DFT results

Task: estimate the r2SCAN result for orthorhombic Ag₂CuSn in Pmm2, No. 25.
Answer: density of states within about 0.2 eV of the Fermi level 0.257 states/eV per atom

Task: estimate the PBEsol result for cubic CoSi in Fm3̄m, No. 225.
Answer: density of states at the Fermi level 0.660 states/eV per atom, mean Fermi velocity 4.680 10⁵ m/s and energy relative to the Pmmn structure 553.0 meV/atom

Task: estimate the LDA result for Ag in Fm-3m.
Answer: volume 16.1 Å³ per atom
As measured, it has a volume of 16.87 Å³/atom (diffraction).

Q: What does GLLB-SC give for rocksalt CsH?
A: The calculated band gap is 5.48 eV.
Measurements on it find a band gap of 4.4 eV (at zero pressure).

Q: What does PBEsol give for ScInAlN3 in Imm2 (+0.8% uniaxial strain along [001])?
A: The electron effective mass is 0.52 electron masses.

Task: estimate the LDA result for monoclinic MoSi₄W in P2, No. 3 (remark: doubtful: it includes the strain energy of another functional's geometry).
Answer: formation energy -0.47 eV per atom

Task: estimate the PBEsol result for orthorhombic Ca₂O₃Zn in Immm, No. 71.
Answer: calculated smallest direct gap 2.834 eV

Task: estimate the GFN1-xTB (tight binding) result for orthorhombic Co₃RuSi₈ in Cmmm, No. 65 (ε_biax = -2.25% in the (001) plane).
Answer: energy relative to the unstrained cell 8.761 meV/atom and mean in-plane stress, positive in tension -4.458 GPa

Task: estimate the PBEsol result for monoclinic CoNi₄Si₄Zr₃ in Pm, No. 6.
Answer: density of states within about 0.4 eV of the Fermi level 0.684 states/eV per atom

Q: What does PBEsol give for tetragonal C₅Ge₃W₂ in I4̄m2, No. 119?
A: The density of states within about 0.2 eV of the Fermi level is 0.357 states/eV per atom.

Task: estimate the GFN1-xTB (tight binding) result for rhombohedral N₈PbSi₅ in R3̄m, No. 166 (ε_biax = +3% in the (0001) plane).
Answer: calculated band gap 1.15 eV

Task: estimate the HSE06 result for infinite-layer CaCoO₂ in P4/mmm, No. 123 (uniaxial strain ε = +2% along [100]).
Answer: calculated band gap 0.00 eV

Q: What does HSE06 give for a sheet of Mo2S3Se (remark: doubtful)?
A: The electron affinity is 4.29 eV.

Task: estimate the PBE result for tetragonal Hf₂O₈TiZr in P4̄m2, No. 115.
Answer: lattice constant a 3.556 Å, lattice constant c 10.48 Å, density 7.820 g/cm³, mean distance to the nearest neighbour 2.028 Å, shortest distance from Zr to its first shell of neighbours 2.052 Å and longest distance from Zr to its first shell of neighbours 2.052 Å

Task: estimate the LDA result for orthorhombic CaHfPt₂ in Amm2, No. 38.
Answer: formation energy -0.91 eV per atom

Q: What does PBE give for hexagonal C₂GeSi in P6₃mc, No. 186?
A: The electron effective mass is 0.38 electron masses.

Q: What does PBE+D4 give for tetragonal Hg₂SSe in P4̄m2, No. 115?
A: The bulk modulus is 51 GPa.

Task: estimate the GW (G0W0 from PBE) result for trigonal Ga₃InSe₄ in P3m1, No. 156.
Answer: calculated smallest direct gap 1.304 eV

Task: estimate the PBEsol result for 2H-GaSb (uniaxial strain ε = -2.4% along [112̄0]).
Answer: energy relative to the unstrained cell 4.575 meV/atom and uniaxial stress, positive in tension -2.130 GPa

Q: What does GFN1-xTB (tight binding) give for orthorhombic MoNbS₈W₂ in Pmm2, No. 25?
A: The bulk modulus is 56 GPa.

Q: What does MACE-MPA-0 (machine-learned potential) give for tetragonal Cu₂NiZn in P4/mmm, No. 123?
A: The formation energy is -0.11 eV per atom.

Task: estimate the PBEsol result for ZrTa2C3 in P-3m1.
Answer: resistivity times mean free path, ρλ (along c) 9.737 10⁻¹⁶ Ω m²

Q: What does MACE-MPA-0 (machine-learned potential) give for Al2NP in R3m (+3% biaxial strain in the (0001) plane)?
A: The energy relative to the unstrained cell is 18.17 meV/atom and the mean in-plane stress, positive in tension is 6.172 GPa.

Task: estimate the PBE result for orthorhombic CaO₆SrTi₂ in Pmm2, No. 25.
Answer: electron effective mass 0.67 electron masses